First-principles data

PBEsol predicts that the (010) surface of FeAsS (space group P21/c) (8.4 Å film) (remark: doubtful) has a work function of 4.81 eV. LDA predicts that the (11-20) facet of B2AsSb (space group No. 160) (5.3 Å film) has a work function of 5.50 eV. HSE03 gives Sb substituting for Ge in a sheet of GeS (12.5% Sb) (remark: doubtful) a work function of 3.28 eV. PBEsol predicts that the (100) facet of intermetallic RuCuAg (space group No. 107) (6.6 Å film) has a work function of 4.63 eV. LDA gives the (11-20) surface of LiNbO2 (space group P63/mmc) (5.7 Å film) a work function of 3.20 eV. PBEsol predicts that the (11-20) facet of CoSe (cobalt(II) selenide) (space group No. 194) (8.9 Å film) has a work function of 4.84 eV. SCAN gives the (001) facet of GaBi (gallium bismuthide) (space group No. 129) (4.7 Å film) a work function of 4.94 eV. rev-vdW-DF2 predicts that a sheet of 2H-NbS2 (space group P63/mmc) (2 layers) has a work function of 6.30 eV. PBEsol predicts that the (001) surface of rock-salt YAs (space group Fm-3m) (8.7 Å film) (remark: doubtful) has a work function of 3.82 eV. r²SCAN predicts that a 2D form of C (carbon) (under +2% of biaxial strain in its plane) (remark: doubtful) has a work function of 4.45 eV. PBE+D3(BJ) predicts that the (10-11) facet of B6P (boron subphosphide) (space group No. 166) (9.5 Å film) has a work function of 5.76 eV. r²SCAN predicts that the (010) facet of B2NAs (space group No. 12) (3.9 Å film) has a work function of 4.85 eV. LDA predicts that the (11-20) facet of lead germanide PbGe (space group No. 166) (6.9 Å film) has a work function of 4.32 eV. PBE predicts that a (010) surface slab of W2GeSi3 (about 12 Å thick ({110} on the underlying tetragonal axes), with Pt for the outermost Ge) has a work function of 4.74 eV. PBE gives the (100) facet of intermetallic AgCu2Sn (space group No. 40) (4.4 Å film) a work function of 4.29 eV. SCAN predicts that the (110) facet of half-Heusler FeTaSb (6.3 Å film) (remark: doubtful) has a work function of 4.24 eV. PBEsol gives a (100) surface slab of VO2 (vanadium dioxide) (about 11 Å thick, with Se for the outermost O) a work function of 5.16 eV. WC predicts that the (100) facet of cobalt zirconium silicide Co2ZrSi2 (space group No. 139) (7.4 Å film) has a work function of 4.33 eV. BLYP gives the (110) facet of CrB4 (chromium tetraboride) (space group No. 71) (7.2 Å film) (remark: doubtful) a work function of 4.86 eV. vdW-DF-cx predicts that the (100) surface of IrCuAl4 (space group I422) (12.1 Å film) has a work function of 4.16 eV. PBEsol predicts that the (100) facet of HFeSe2 (space group No. 62) (11.9 Å film) (remark: doubtful) has a work function of 4.96 eV. rev-vdW-DF2 predicts that the (11-20) facet of cobalt nickel silicide CoNiSi4 (space group No. 166) (5.7 Å film) has a work function of 5.02 eV. Measurements on WTe2 (Pmn21) find a work function of 4.9 eV ((001) face, laser ARPES). PBE gives a sheet of WTe2 (space group Pmn21) (1 layer) a work function of 4.36 eV. r²SCAN gives the (10-10) facet of hafnium rhenium silicide HfReSi (space group No. 189) (12.0 Å film) a work function of 4.26 eV. SCAN predicts that a (001) surface slab of TiGeSi (about 9 Å thick (on the ordered crystal's own axes)) has a work function of 3.90 eV. PBE gives the (001) facet of cubic cobalt monogermanide (7.0 Å film) a work function of 4.49 eV. PBEsol gives the (11-20) facet of intermetallic PtPd2Bi3 (space group No. 167) (11.2 Å film) a work function of 4.25 eV. PBEsol gives a sheet of Zr4S4Te3Se a work function of 5.11 eV. PBEsol predicts that the (110) facet of intermetallic Cu2HgZn (space group No. 47) (8.6 Å film) has a work function of 4.62 eV. PBE gives the (11-20) facet of hafnium niobium carbide HfNbC2 (space group No. 166) (6.4 Å film) a work function of 3.63 eV. r²SCAN gives the (10-10) facet of intermetallic ThRhGa (space group No. 189) (6.1 Å film) a work function of 2.76 eV. PBE gives a 2D form of hafnium zirconium tin selenide HfZrSn2Se8 (remark: doubtful) a work function of 5.98 eV.